compound; symmetry; system; method; remark; ω_max(Γ) [cm-1]; observed
trigonal mercury zinc sulfide HgZnS2; P3m1; -; Stillinger-Weber (force field); without LO-TO splitting; 450; -
tetragonal lanthanum tungsten oxide La2WO6; I-42m; -; PET-OMAD-S (machine-learned potential); without LO-TO splitting; 943; -
trigonal Pd-Fe compound PdFe2; P-3m1; -; PET-OMat-S (machine-learned potential); without LO-TO splitting; 244; -
tetragonal tin telluride Sn5Te4; I4/mmm; -; MACE-MPA-0 (machine-learned potential); without LO-TO splitting; 112; -
rhombohedral titanium tungsten carbide TiWC2; R-3m; cell parameters taken from ZrWC2; MACE-MPA-0 (machine-learned potential); without LO-TO splitting; 535; -
NbAs; I41md; -; PET-MAD-S 1.6 (machine-learned potential); without LO-TO splitting; 271; highest zone-centre phonon = 268 cm⁻¹ (at room temperature, by Raman spectroscopy, on a single crystal)
trigonal copper gallium aluminum oxide Cu2GaAlO4; P-3m1; biaxial ε_∥ = +3%, (0001) plane; PBEsol+D3; without LO-TO splitting; 775; -
2H-carborundum; -; [11-20] axis strained uniaxially by -1.5%; SevenNet-l3i5 (machine-learned potential); without LO-TO splitting; 791; unstrained SiC (3-layer polytype, F-43m): highest zone-centre phonon = 795 cm⁻¹ (Raman)
trigonal Y-V-Zr compound YVZr2; P3m1; -; MACE-MPA-0 (machine-learned potential); without LO-TO splitting; 167; -
YLu3Ni4Sb4; P-43m; -; MACE-MPA-0 (machine-learned potential); without LO-TO splitting; 208; -
wurtzite gallium(III) nitride; -; -; DFT-PBEsol; without LO-TO splitting; 677; highest zone-centre phonon = 692 cm⁻¹ (300 K, inelastic x-ray scattering)
Ge1 Se2 Sn1; -; nanosheet; rev-vdW-DF2; without LO-TO splitting; 212; -